crystal & space group & case & expt. & theory & result \\
\hline
BaCa5HfO8 & Immm & - & - & r2SCAN meta-GGA & volume 16 Å³/atom \\
Al$_{5}$ZrTaTi & P4/mmm, No. 123 & - & - & AM05 & volume 17 Å³/atom \\
Cu$_{4}$NiCo & P2/m, No. 10 & - & - & EAM (force field) & highest zone-centre vibration of the computed cell 293.3 cm⁻¹; energy of mixing from NiCu2 and CoCu2 in the P-3m1 structure 0.214 meV/atom \\
Pt2Si & I4/mmm & -1.2% biaxial strain in the (100) plane & unstrained Pt2Si (I4/mmm): volume 15.49 Å³/atom (diffraction) & MS1 & volume 15 Å³/atom \\
SnCaCl$_{4}$ & C2/m, No. 12 & - & - & r2SCAN+rVV10 & electron effective mass 0.87 m_e \\
TiMo$_{2}$HfN$_{2}$ & Pm, No. 6 & on the lattice of HfZr2TiN2 & - & r2SCAN meta-GGA & density of states within about 0.2 eV of the Fermi level 0.663 states/eV per atom; Drude plasma energy (mean over directions) 3.374 eV; resistivity times mean free path, ρλ (mean over directions) 14.38 10⁻¹⁶ Ω m² \\
ZnBe$_{2}$As$_{2}$ & P3m1, No. 156 & - & - & DFT (PBEsol) & density of states within about 0.2 eV of the Fermi level 0.156 states/eV per atom \\
α-PtTi & - & -1% biaxial strain in the (001) plane & unstrained PtTi (Pm-3m): volume 16.26 Å³/atom (diffraction) & DFT (PBEsol) & volume 15 Å³/atom \\
Sb3GaP4 & P3m1 & - & - & r2SCAN+D4+SOC & theoretical band gap 0.3 eV \\
IrCaAs & P$\bar{6}$m2, No. 187 & - & - & SevenNet-l3i5 (machine-learned potential) & lowest optical phonon at the zone centre (negative if imaginary) 47.13 cm⁻¹ \\
ZrTi$_{2}$S$_{4}$Se$_{2}$ & P3m1, No. 156 & -0.5% biaxial strain in the (0001) plane & - & r2SCAN+D3(BJ) & volume 21 Å³/atom \\
PdIrO$_{4}$ & Cmmm, No. 65 & +2.25% biaxial strain in the (001) plane, other dimensions held & - & AM05 & magnetic moment 0.0 μB/atom \\